r2SCAN+rVV10 gives ordered MoSe0.75Te1.25 (space group Cm) a cell volume per atom of 24 Å³ per atom.

r2SCAN gives Mo3Pd2N (space group P4132) a cell volume per atom of 13 Å³ per atom. Experiment gives it a volume of 13.20 Å³/atom (diffraction).

SevenNet-l3i5 (machine-learned potential) gives Hf4Ta4MnRu7 (space group P-43m) a cell volume per atom of 16 Å³ per atom.

r2SCAN+rVV10 gives WOF3 (space group Cmcm) a cell volume per atom of 12 Å³ per atom.